formula & space group & system & method & V/N [Å³/atom] & experimental value \\
\hline
rock-salt zirconium mononitride & Fm-3m, #225 & - & PET-OMat-S (machine-learned potential) & 12.1 & volume = 11.99 Å³/atom (diffraction) \\
C & Fd-3m & -1.6% biaxial strain in the (001) plane & SCC-DFTB (tight binding) & 5.5 & unstrained C (Fd-3m): volume = 5.67 Å³/atom (303 K, diffraction) \\